Simulation summary

PBE+D3(BJ) gives S2 Se2 Ta1 W1 (P3m1) a volume per atom of 19.3 Å^3/atom.

RPBE predicts that Zr7Co6 (R-3m) has a volume per atom of 16.8 Å^3/atom.

PET-OMat-S (machine-learned potential) gives Bi1 Li2 Nb1 O6 (R-3) (at 4 gigapascals) a volume per atom of 11.4 Å^3/atom.

SevenNet-0 (machine-learned potential) predicts that Cd1 Ge1 Mg1 O6 Si1 (R3) has a volume per atom of 9.7 Å^3/atom.

PBE+D3(BJ) predicts that B2 N1 P1 (P-6m2) (at 3 gigapascals) has a volume per atom of 12.0 Å^3/atom.

PBEsol predicts that Ge2 S1 Sc2 Te4 (Cm) has a volume per atom of 26.7 Å^3/atom.

In the lab, B1 Ba1 Cu1 La1 O5 (P4bm) shows a volume of 12.96 Å³/atom (diffraction). PBEsol gives B1 Ba1 Cu1 La1 O5 (P4bm) a volume per atom of 12.7 Å^3/atom.

PET-OMat-S (machine-learned potential) predicts that As1 Bi1 La1 Mn1 (I4/mmm) has a volume per atom of 25.1 Å^3/atom.

optB88-vdW predicts that Al3 As5 Ga3 Sb1 (P3m1) has a volume per atom of 24.7 Å^3/atom.

rigid-ion Morse (force field) predicts that Al3 O6 Sc1 (P-3m1) (biaxially strained by -1% in the (0001) plane) has a volume per atom of 9.4 Å^3/atom.

PET-OMAD-S (machine-learned potential) gives Zn3In2Si3N8 (Pm) (-1.5% uniaxial strain along [100]) a volume per atom of 11.5 Å^3/atom.

r2SCAN gives ordered Sc₀.₅In₀.₅N (R-3m) (under uniaxial strain of -4.5% in the [0001] direction) a volume per atom of 11.7 Å^3/atom.

PBEsol predicts that Zr6NiTe2 (P-62m) (+2.4% biaxial strain in the (0001) plane) has a volume per atom of 21.1 Å^3/atom.

MS2 gives Ag1 Co2 Ir1 (P4/mmm) a volume per atom of 13.4 Å^3/atom.

PET-OMAD-S (machine-learned potential) predicts that Cl3 P3 Sr2 Zr2 (Amm2) (at 0.5 gigapascals) has a volume per atom of 23.3 Å^3/atom.

SevenNet-0 (machine-learned potential) gives PtNi3GeSi3 (Pm) (+0.8% biaxial strain in the (001) plane) a volume per atom of 13.5 Å^3/atom.

In the lab, Ge1 S2 (I-42d) shows a volume of 22.88 Å³/atom (diffraction). LDA predicts that Ge1 S2 (Pa-3) has a volume per atom of 17.2 Å^3/atom.

SevenNet-0+D3(BJ) (machine-learned potential) predicts that Ag1 Br3 Li2 (C2/m) has a volume per atom of 21.2 Å^3/atom.

PBEsol gives Al11 Ti3 W2 (P4mm) (under uniaxial strain of -2.4% in the [110] direction) a volume per atom of 14.9 Å^3/atom.

r2SCAN gives Si4 Ta1 Ti2 Zr1 (Pmmm) a volume per atom of 15.7 Å^3/atom.

SevenNet-0 (machine-learned potential) gives Al2 Ni1 (P-3m1) (biaxially strained by +0.5% in the (0001) plane) a volume per atom of 13.9 Å^3/atom.

rigid-ion Morse (force field) predicts that Ge1 O4 Ti1 (Pnc2) has a volume per atom of 9.9 Å^3/atom.

optB88-vdW gives 1T-HfS2 (P-3m1) a volume per atom of 22.3 Å^3/atom.

PBEsol gives Mn1 Ni1 Ti1 V1 (P4mm) a volume per atom of 12.2 Å^3/atom.